Calculated properties

Cu2SiS3 (Cmc21) was studied in HSE06 hybrid DFT, where its calculated energy band gap equals 2.38 eV. When Cu2SiS3 (Cc) is measured, the band gap is 2.56 eV (powder).

Sr₁₆Mn₇RhMo₈O₄₈ (P1, triclinic) was studied in r²SCAN+U, where its calculated energy band gap equals 0.97 eV.

La₁₆MnPd₃₁B₃₂C₁₆ (I-42m, tetragonal) was studied in DFT (PBEsol), where its calculated energy band gap equals 0.00 eV.

Within r2SCAN meta-GGA, ordered Ge₀.₅Si₀.₅S₂ (I-4, tetragonal) is found to have a calculated energy band gap of 2.78 eV.

Within HSE06 hybrid DFT, Ti2WO6 (P21/c) is found to have a calculated energy band gap of 0.37 eV.

Rb₂NaCeBr₆ (Fm-3m, cubic) was studied in HSE06 hybrid DFT, where its calculated energy band gap equals 4.62 eV.

MgSnP₂ (I-42d, tetragonal) was studied in DD-r²SCANH with spin-orbit coupling, where its calculated energy band gap equals 2.40 eV.

Within HSEsol, thortveitite-type Sc₂Ge₂O₇ is found to have a calculated energy band gap of 6.42 eV.

Within r²SCAN+rVV10, Sr₂YTaO₆ (P2₁/c, monoclinic) is found to have a calculated energy band gap of 4.43 eV. Experimentally, it has a band gap of 4.7 eV (powder, diffuse reflectance).

Within HSE06+D3, BiMg₈In₇Se₁₆S₄ (P3m1, trigonal) is found to have a calculated energy band gap of 1.29 eV.

Within HSE06 hybrid DFT, CsMo3Se3 (P63/m) is found to have a calculated energy band gap of 0.00 eV.

Li2In2SiS6 (Cc) was studied in HSE06 hybrid DFT, where its calculated energy band gap equals 3.24 eV. Experiment gives it a band gap of 3.61 eV (powder).